Calculated properties

Al₇P₄As₃ (Cm) by GGA-PBEsol -> ΔHf -0.51 eV per atom
Sn4S7Se (Pm), -1.5% uniaxial strain along [100] by PBE+D3(BJ) -> E(ε) − E(0) 1.867 meV atom⁻¹, uniaxial tensile stress (negative in compression) -1.710 GPa
W₂GeSi₃ (Pm), +1.5% axial strain in the [001] direction by r²SCAN -> atomic volume 14.0 Å^3/atom
CoNiSi₄ (P4/mmm), -1.6% axial strain in the [100] direction by GGA-PBEsol -> electronic DOS in a window of about ±0.2 eV centered on the Fermi energy 0.175 states/eV per atom, E(ε) − E(0) 2.642 meV atom⁻¹, uniaxial tensile stress (negative in compression) -3.931 GPa
zinc blende AlP (F4̄3m), (110) in-plane biaxial strain of -0.8% by GGA-PBE -> lowest Γ-point phonon frequency excluding acoustic modes (imaginary reported as negative) 430.7 cm⁻¹, mean electronic dielectric constant ε∞ 8.131, n∞ (orientational average) 2.852; vs measured: unstrained AlP (F-43m): electronic permittivity = 7.54; unstrained AlP (zincblende, F-43m): refractive index = 3 (300 K)
GaAl₃N₄ (P4̄3m) by LDA -> atomic volume 10.4 Å^3/atom
CuAu-ordered CuInS2 (P-4m2) by GGA-PBEsol -> bulk modulus K 75 GPa; vs measured: CuInS2 (I-42d): bulk modulus = 75 GPa
GaAl₇N₈ (P4/mmm) by GGA-PBEsol -> calculated energy band gap 2.73 eV
HfSSe (P3m1) by PBE+D3(BJ) (remark: doubtful) -> atomic volume 23.0 Å^3/atom
LaTe₂ (Pmmn) by r²SCAN+D3(BJ) -> atomic volume 31.7 Å^3/atom; vs measured: LaTe2 (P4/nmm): volume = 31.74 Å³/atom (diffraction)
AlInPAs (R3m), +1.6% (112̄0) biaxial strain, out-of-plane dimension fixed by r²SCAN -> hole effective mass mh* harmonically averaged over directions 0.199 m₀
ZrTa₃Si₄ (Pm) by GGA-PBEsol -> atomic volume 15.6 Å^3/atom
PbGe₂SeTe₂ (P3m1) by HSE06@PBE -> calculated energy band gap 0.80 eV
PbSnI₄, 2D slab by GGA-PBE -> calculated energy band gap 2.11 eV
Co₃Pd₃Sb₂ (P4mm) by GGA-PBEsol -> volumetric mass density 10.92 g/cm^3, average nearest-neighbor distance 2.618 angstrom, length of lattice vector a 3.846 angstrom, unit cell dimension c 7.604 angstrom, average distance from the Pd site to its 12 nearest neighbors 2.770 angstrom
ScTeCl, sheet, +2% uniaxial strain along a shortest lattice vector, other dimensions held by HSEsol -> ionization potential (IP) 7.57 eV